DFT results

Ca3SiO in Imma, no. 74 by DFT (r2SCAN) → lattice constant a 6.651 Å, lattice constant b 9.409 Å, lattice constant c 6.676 Å, density 2.613 g/cm³, mean distance to the nearest neighbour 2.509 Å, mean distance from O to its 6 nearest neighbours 2.364 Å; vs experiment: a = 6.668, b = 9.43, c = 6.668 Å (single crystal, 295 K, single-crystal XRD, on the paper's own axes)
BaGdO2 in R-3m, no. 166 by PBEsol+SOC → density of states within about 0.2 eV of the Fermi level 0.392 states/eV per atom, largest spin moment on one atom 6.685 μB, largest orbital moment on one atom, in size 0.062 μB